Computed values

We ran PBEsol on Co3Ni3Cu2 [Pmm2, #25] ((100) biaxial strain, ε = +1%) and found that its unit cell dimension a is 2.421 angstrom, its b lattice parameter is 4.935 angstrom, its lattice parameter c is 7.206 angstrom, its volumetric mass density is 9.256 g/cc, its mean distance to the closest neighbouring atom is 2.421 angstrom and its distance from copper to the closest atom in its first coordination shell is 2.421 angstrom.

When Mg2PCl [R3m] is calculated with LDA (remark: doubtful: it relaxed to a cell whose proportions differ from the given one's by over 8%), the volume per atom is 23.8 Å^3/atom.

We ran LDA on cubic strontium stannate [Pm-3m, #221] (+1% [111] uniaxial strain) and found that its effective mass of electrons is 0.17 mₑ.

When GaAl5As6 [P3m1, #156] is calculated with PBEsol, the heat of formation is -0.41 eV/atom.

When Cd5SSe4 [R3m] (+1% biaxial strain in the (001) plane) is calculated with rSCAN, the volume per atom is 28.5 Å^3/atom.

We ran r2SCAN on AlBAs2 [P-4m2, #115] and found that its polycrystalline shear modulus in the Voigt-Reuss-Hill approximation is 68.34 GPa, its E_VRH is 166.3 GPa, its C11 is 193.7 GPa, its C12 is 26.64 GPa and its C13 is 61.58 GPa.

When half-Heusler ZrCoAs is calculated with WC, the heat of formation is -0.94 eV/atom.

When V3CrO8 [Cmmm, #65] ((001) biaxial strain, ε = +0.5%) is calculated with HSE06, the total magnetic moment per atom is 0.42 Bohr magnetons per atom.

We ran PBEsol on ordered In0.5Ga0.5As0.5P0.5 [Cm, #8] ((010) biaxial strain, ε = -3%) (remark: doubtful: the gap is so narrow that the bands may be inverted) and found that its m_h* (harmonic average over directions) is 0.103 mₑ.

When ordered Cd0.2Zn0.8S0.8Se0.2 [R3m, #160] ((0001) biaxial strain, ε = +0.75%) is calculated with Stillinger-Weber (force field), the E(ε) − E(0) is 1.053 meV/atom and the average in-plane stress (tensile positive) is 1.055 GPa.

We ran GW (G0W0 from PBE) on InBN2 [P3m1] and found that its calculated E_g (direct) is 1.470 eV.

We ran MACE-MPA-0 (machine-learned potential) on sodium hexafluorophosphate [Fm-3m, #225] and found that its volume per atom is 15.5 Å^3/atom. Experiment gives it a volume of 13.79 Å³/atom (diffraction).

When Ga3Al3As5Sb [P3m1, #156] is calculated with SevenNet-l3i5 (machine-learned potential) (remark: without LO-TO splitting), the maximum zone-center phonon frequency (no LO-TO splitting) is 354 cm⁻¹.

We ran LDA on In3PAs2 [I-4m2] and found that its volume per atom is 26.9 Å^3/atom.

We ran GW (G0W0 from PBEsol) on ferroelectric lithium tantalate ((11-20) biaxial strain, ε = +2.4%) and found that its calculated energy band gap is 5.32 eV. Experimentally, unstrained LiTaO3 (R3c) has a band gap of 4.71 eV (UV absorption edge).

We ran MACE-MPA-0 (machine-learned potential) on Ga3PAs2 [P3m1, #156] and found that its volume per atom is 22.7 Å^3/atom.

We ran PBE on lanthanum scandate [P3m1, #156] (remark: without LO-TO splitting) and found that its maximum zone-center phonon frequency (no LO-TO splitting) is 566 cm⁻¹.

We ran MACE-MPA-0 (machine-learned potential) on ScSi2TaO8 [I-4, #82] and found that its polycrystalline shear modulus in the Voigt-Reuss-Hill approximation is 93.48 GPa, its E_VRH is 244.6 GPa, its C11 is 424.7 GPa, its C12 is 171.4 GPa, its C13 is 128.8 GPa and its C33 is 268.9 GPa.

When L12 HfRh3 ((001) biaxial strain, ε = -1.2%) is calculated with SevenNet-l3i5 (machine-learned potential), the lowest optical phonon frequency at Γ (imaginary shown as negative) is 91.88 cm⁻¹.

When manganese(II) chloride [P-3m1, #164] is calculated with rVV10 (remark: not the ground state), the total magnetic moment per atom is 1.67 Bohr magnetons per atom.

We ran PBE on B32 lithium aluminide (remark: without LO-TO splitting) and found that its maximum zone-center phonon frequency (no LO-TO splitting) is 360 cm⁻¹.

We ran MACE-MPA-0 (machine-learned potential) on La2FeAlO6 [R-3, #148] and found that its incompressibility is 164 GPa.

When ordered InP0.5As0.5 [P3m1, #156] is calculated with HSE06, the calculated energy band gap is 0.89 eV.

When HfMoN2 [P-6m2, #187] ((11-20) biaxial strain, ε = +0.5%) is calculated with r²SCAN+rVV10, the near-Fermi-level density of states (DOS, window half-width ≈ 0.2 eV) is 0.559 states/eV per atom.

We ran LDA on RuCo2Si6 [P-3m1, #164] and found that its near-Fermi-level density of states (DOS, window half-width ≈ 0.2 eV) is 0.349 states/eV per atom.

We ran LDA on HfTi3NbN5 [R3m, #160] and found that its calculated energy band gap is 0.00 eV.

We ran PBEsol on perovskite potassium tantalate ((111) biaxial strain, ε = +2.4%) (remark: doubtful: the result may have an error that comes from the set-up or the analysis) and found that its effective mass of electrons is 0.40 mₑ. In experiments on unstrained KTaO3 (perovskite, Pm-3m), the electron mass is 0.8 m_e (density-of-states, Seebeck coefficient).

We ran PBEsol on Bi2OSeCl2 [P-4m2] and found that its heat of formation is -0.67 eV/atom.

We ran PET-OMAD-S (machine-learned potential) on Ta3W2C5 [I4/mmm, #139] ((001) biaxial strain, ε = -1.6%) and found that its E(ε) − E(0) is 13.07 meV/atom and its average in-plane stress (tensile positive) is -12.78 GPa.

When B4 zinc oxide is calculated with PBE (remark: doubtful), the relative permittivity ε_r (electronic contribution, averaged over directions) is 5.081. Experimentally, it has an electronic permittivity of 3.7 (optical frequencies).

We ran PET-OMat-S (machine-learned potential) on TaTiN2 [Imm2, #44] and found that its incompressibility is 298 GPa.

When Fe2CuNi5 [Pmmm, #47] ((001) biaxial strain, ε = +0.5%) is calculated with r2SCAN, the calculated energy band gap is 0.00 eV.